First-principles data

r²SCAN+D3(BJ) predicts that the rutile-type iridium(IV) oxide(100) surface (thickness t = 6.8 Å) has an electron work function of 6.41 eV.
DFT (LDA) predicts that the rhombohedral NaCrSSe(11-20) surface (R3m, No. 160) (thickness t = 3.7 Å) has an electron work function of 4.12 eV.
DFT (r2SCAN) gives the hexagonal BaAlSi(11-20) surface (P-6m2, No. 187) (thickness t = 10.7 Å) an electron work function of 3.15 eV.
DFT (PBE) predicts that the orthorhombic ordered RuP0.5As0.5(010) surface (Pmc21, No. 26) (thickness t = 19.4 Å) has an electron work function of 4.17 eV.
DFT (PBE) gives the (10-10) surface of NiAs-type BiNi (P63/mmc) (7.1 Å film) an electron work function of 4.27 eV.
DFT (r2SCAN) predicts that the trigonal RhPd2(0001) surface (P-3m1, No. 164) (thickness t = 13.5 Å) has an electron work function of 5.06 eV.
PBE+D3(BJ) gives a free-standing 2D crystal of orthorhombic SrZrTe6 (Amm2, No. 38) (2-layer slab) (remark: doubtful) an electron work function of 4.27 eV.
DFT (LDA) predicts that a free-standing 2D crystal of monoclinic TaSnS2Se2 (Pm, No. 6) (2-layer slab) (remark: doubtful) has an electron work function of 5.55 eV.
revPBE predicts that the layered LiMoO2(11-20) surface (R-3m, No. 166) (thickness t = 6.9 Å) has an electron work function of 3.37 eV.
DFT (PBE) gives a (0001) surface slab of CoCu2 (approximately 13 Å thick, {111} in cubic notation, with magnesium replacing the outermost copper) an electron work function of 4.22 eV.
vdW-DF-cx gives the (11-20) surface of CrMoCN (P3m1) (8.4 Å film) (remark: doubtful) an electron work function of 4.19 eV.
DFT (PBE) predicts that the orthorhombic W3Ge2Si4(100) surface (Fmm2, No. 42) (thickness t = 6.9 Å) has an electron work function of 4.32 eV.
DFT (PBE) predicts that the B2 nickel monoaluminide(110) surface (Pm-3m, No. 221) (thickness t = 8.1 Å) has an electron work function of 4.55 eV. Experiment gives it a work function of 4.8 eV (single crystal, (110) face).
DFT (r2SCAN) predicts that the (11-20) surface of ZrTi2NbN4 (R3m) (7.7 Å film) has an electron work function of 3.02 eV.
PW91 gives the cubic cobalt metal(111) surface (Fm-3m, No. 225) (thickness t = 6.0 Å) an electron work function of 5.12 eV. In experiments on Co (fcc, Fm-3m), the work function is 5 eV.
DFT (PBEsol) predicts that a (111) surface slab of copper (approximately 8 Å thick, with Co on the outermost Cu sites) has an electron work function of 5.32 eV.
RPBE predicts that a free-standing 2D crystal of vanadium trichloride has an electron work function of 5.83 eV.
LDA+SOC predicts that a free-standing 2D crystal of rhombohedral GeSb2SeTe3 (R3m, No. 160) (1L nanosheet) (remark: doubtful) has an electron work function of 4.70 eV.
DFT (PBEsol) gives the cubic vanadium(III) nitride(110) surface (F-43m, No. 216) (thickness t = 10.8 Å) an electron work function of 4.52 eV. Experimentally, VN (Fm-3m) has a work function of 3.56 eV.
vdW-DF predicts that a sheet of HfTaSSe3 (Cm) (1 layer) has an electron work function of 4.99 eV.
DFT (PBE) gives the rhombohedral Pd2Cu3(10-11) surface (R-3m, No. 166) (thickness t = 4.7 Å) an electron work function of 4.93 eV.
DFT (PBE) predicts that a (001) film of GdN (about 10 Å thick, with Y for the outermost Gd) has an electron work function of 3.05 eV.
revPBE predicts that the orthorhombic IrCo2Ni(110) surface (Pmmm, No. 47) (thickness t = 8.4 Å) (remark: not the ground state) has an electron work function of 5.02 eV.
PBE+D3(BJ) predicts that the tetragonal dicopper antimonide(001) surface (P4/nmm, No. 129) (thickness t = 12.3 Å) has an electron work function of 4.40 eV.
DFT (r2SCAN) predicts that the tetragonal Cr2In(110) surface (I4/mmm, No. 139) (thickness t = 6.4 Å) has an electron work function of 4.60 eV.
WC gives the tetragonal Li2BaGa2(100) surface (I4/mmm, No. 139) (thickness t = 7.4 Å) an electron work function of 2.70 eV.
RPBE gives the orthorhombic YTaSi2(010) surface (Pmc21, No. 26) (thickness t = 5.3 Å) an electron work function of 3.30 eV.
WC predicts that the (010) surface of CaSb2 (P21/m) (6.4 Å film) (remark: doubtful) has an electron work function of 3.88 eV.
DFT (PBEsol) gives the orthorhombic Lu3Pt2NiBi3(010) surface (Imm2, No. 44) (thickness t = 6.9 Å) an electron work function of 3.96 eV.
DFT (PBE) gives a (010) surface slab of ordered Ba0.5Sr0.5Mg (approximately 8 Å thick, indexed in the unit cell of the ordered structure) an electron work function of 2.69 eV.
revPBE predicts that the L12 Fe3Ni(111) surface (Pm-3m, No. 221) (thickness t = 4.1 Å) has an electron work function of 4.56 eV.
WC gives the (11-20) surface of Li5TlIn (R3m) (11.4 Å film) an electron work function of 3.45 eV.